DFT results

Formula, Space group, Case, Theory, Remark, Result, expt.
triclinic C4H4GaI3N2, #2, -1.2% (010) biaxial strain, rVV10, -, V/N 18.8 Å3/atom, "unstrained C4H4GaI3N2 (P-1): volume 19.56 Å³/atom (123 K, diffraction)"
monoclinic Nb4Mn, #12, -, HSE, -, computed band gap 0.00 eV, -
Mg4IrNiIn2, P-6m2, -, MACE-MPA-0 (machine-learned potential), -, Voigt–Reuss–Hill shear modulus 27.69 GPa; Young's modulus (Voigt–Reuss–Hill average) 73.09 GPa; C11 118.6 GPa; C12 80.97 GPa; C13 24.91 GPa; C33 118.7 GPa, -
CoNi3Si4, Pmc21, -, DFT-LDA, -, computed band gap 0.00 eV, -
BaPb, P-1, -, optPBE-vdW, -, mean density of states in a window of roughly ±0.2 eV centred on EF 0.466 states/eV per atom, -
LaGeTe3, P-31m, -, r²SCAN+D3(BJ), -, computed band gap 0.95 eV, -
tetragonal AuPdTi, #107, -1% [110] uniaxial strain, DFT-LDA, -, V/N 15.2 Å3/atom, -
HfCoNiSi2, Cccm, -, AM05, doubtful: it includes the strain energy of another functional's geometry, formation energy -0.84 eV atom⁻¹, -
CoPtPd2Si5, P3m1, -, OFR2, doubtful: it includes the strain energy of another functional's geometry, formation energy -0.29 eV atom⁻¹, -
cubic P (phosphorus), #205, at 4.5 GPa, r²SCAN+D3(BJ), doubtful, mean density of states in a window of roughly ±0.4 eV centred on EF 0.311 states/eV per atom, -
ScFeGe, I4/mmm, spins alternating (001) planes, SOGGA11, doubtful: the cell isn't fully relaxed, magnetic moment per atom 0.00 Bohr magnetons per atom, -
rhombohedral AgK2Cs3Sb2, #166, -3.6% (10-10) biaxial strain, HSE, -, "computed direct gap Eg,dir 2.001 eV; energy difference ΔE with respect to the unstrained lattice 12.26 meV per atom; mean in-plane normal stress in the tension-positive convention -1.348 GPa", -
PtGe, P63/mmc, -, r²SCAN, -, V/N 17.1 Å3/atom, PtGe (Pnma): volume 16.08 Å³/atom (diffraction)
trigonal SnNiAuAg, #156, -, RPA@r²SCAN, doubtful: it includes the strain energy of another functional's geometry, formation energy 0.17 eV atom⁻¹, -
hexagonal CoLa, #194, +0.5% (0001) biaxial strain, GGA-PBEsol, -, V/N 21.6 Å3/atom, -
monoclinic ordered Sr2CaSn0.5Ge0.5S4, #12, -, r²SCAN, -, formation energy -1.87 eV atom⁻¹, -